| Crystal | Symmetry | Case | Method | Remark | Result | lab value |
|---|---|---|---|---|---|---|
| CsK₃RbF₅ | #8 | - | DFT-PBEsol | - | mean clamped-ion dielectric constant 2.153; orientationally averaged refractive index in the long-wavelength limit 1.468 | - |
| wurtzite cadmium sulphide | - | - | PET-OMAD-S (machine-learned potential) | - | orientation-averaged phonon thermal conductivity at 300 K 15.11 W/(m·K); κL perpendicular to c at 300 K 14.34 W/(m·K); c-axis lattice thermal conductivity at 300 K 16.65 W/(m·K); lattice thermal conductivity (κxx + κyy + κzz)/3 at 300 K with one isotope per element 15.90 W/(m·K) | thermal conductivity 15.9 W/(m K) (hexagonal, single crystal, 298 K), thermal conductivity 14 W/(m K) (greenockite, in the basal plane), thermal conductivity 20 W/(m K) (along c, 300 K) |
| CrVO4-type gallium phosphate | #63 | keeping the AlPO₄ lattice | DFT-HSE06 | - | theoretical band gap 5.7 eV | unstrained GaPO4 (P3121): band gap 7.1 eV |
| LuZrPSe | R3m | - | DFT-PBEsol | - | N(E) within ~0.2 eV of EF 0.291 states/eV per atom; Fermi velocity averaged over the Fermi surface 3.450 10⁵ m/s; Voigt–Reuss–Hill shear modulus 59.70 GPa; E_Hill 151.2 GPa; C11 168.2 GPa; C12 63.76 GPa | - |
| Mg₂RuGa₃ | #166 | - | DFT-HSE06 | - | cell volume per atom 16 Å³ per atom | - |
| LaTi₂Si₄ | #139 | - | PBEsol+DMFT | - | highest long-lived on-site d-electron moment in the paramagnetic (PM) phase 0.153 Bohr magnetons; largest unscreened (instantaneous) d-shell local moment 1.641 Bohr magnetons; quasiparticle mass enhancement factor m*/mb 1.137 | - |
| YCuOSe | #129 | - | DFT-PBEsol | - | B0 93 GPa | - |
| RbK2ScCl6 | R-3 | +1.5% uniaxial strain along [11-20], other dimensions held | DFT-r2SCAN | without LO-TO splitting | highest phonon wavenumber at q = 0 (without LO–TO splitting) 279 cm-1 | - |